At the PBEsol level, vacancy-ordered double perovskite SnRb₂Cl₆ (Fm3̄m, #225) (+1% [001] uniaxial strain) shows a volume of 29 Å³ per atom. As measured, unstrained SnRb2Cl6 (Fm-3m) has a volume of 28.94 Å³/atom (diffraction).

According to WC, Ag₂BeSiS₄ (I4̄, #82) (remark: doubtful: it includes the strain energy of another functional's geometry) has a formation energy of -0.6 eV per atom.

According to PBEsol, LaNa₂O₆I (R3̄, #148) has an elastic constant C13 of 63.13 GPa, an elastic constant C33 of 139.8 GPa, an elastic constant C44 of 56.23 GPa, a Poisson's ratio (Hill average) of 0.275, a longitudinal speed of sound in a polycrystal of 5.694 km/s and a transverse speed of sound in a polycrystal of 3.171 km/s.

At the optPBE-vdW level, TiZnGe (titanium zinc germanide) (P6̄m2, #187) shows a volume of 16 Å³ per atom.